Calculated properties

formula  space group  case  functional  remark  result  experiment
YSbO3  P21/c  -  r²SCAN+rVV10  -  net magnetic moment 0.0 μB/atom  -
thallium indium selenide TlInSe2  P63/mmc  temperature: 600, carriers: electrons, doping: 19  r²SCAN's bands with HSE06's correction to the gap (with spin-orbit coupling)  -  calculated band gap with spin-orbit coupling 0.79 eV  TlInSe2 (I4/mcm): band gap 1.21 eV (single crystal, indirect)
Y9Ir7 intermetallic  R-3  -  DFT (r2SCAN)  -  density 10.05 g/cm³; energy above competing phases 12 meV/atom; cohesive energy 6.28 eV/atom; states at Fermi level 0.48 per eV per atom  -
TaSeS  P63mc  -  vdW-DF3-opt2  -  volume 20 Å³/atom  -
Cd2SI2  R-3m  -  r²SCAN+rVV10 with independent particles and r²SCAN+rVV10's gap, where absorption reaches 1 per μm  by direct transitions alone, 0.60 eV above the indirect gap  photon energy at which absorption reaches 1 per μm 2.13 eV  -
beryllium titanium oxide BeTiO3  Amm2  -  r²SCAN, for one domain at 0 K  -  size of the longitudinal piezoelectric coefficient d along c 0.7 pC/N  -
Lu2NiCO2  Immm  -  r²SCAN+rVV10  -  volume 14 Å³/atom  -
Lu2MgOs  P4/mmm  -  DFT (PBEsol)  -  density 10.66 g/cm³; states at Fermi level 0.43 per eV per atom  -
NaScO2  C2/c  -  r²SCAN+rVV10  -  volume 11 Å³/atom  NaScO2 (R-3m): volume 11.77 Å³/atom (diffraction)
Li2CdZn  F-43m  -  r²SCAN+rVV10  -  net magnetic moment 0.0 μB/atom  -
KPt2B2  Cmcm  -  DFT (r2SCAN)  -  volume 20 Å³/atom  -
Cs2TlInCl6  P21/c  -  r²SCAN+rVV10  -  volume 33 Å³/atom  -
LaB2N3  Cm  -  DFT (r2SCAN)  -  density 4.93 g/cm³; cohesive energy 6.60 eV/atom  -
olivine-type MgAl2S4  -  -  DFT (r2SCAN)  without LO-TO splitting  highest zone-center phonon frequency 507 cm-1  -
rubidium titanium bismuth telluride RbTi3Bi3Te  R-3m  -  DFT (r2SCAN)  -  density 7.37 g/cm³; energy above competing phases 52 meV/atom; cohesive energy 3.46 eV/atom; states at Fermi level 0.40 per eV per atom  -
lithium arsenide LiAs  P212121  -  r²SCAN, of the electrons alone, at long wavelengths  -  refractive index 3.284; birefringence 0.224  -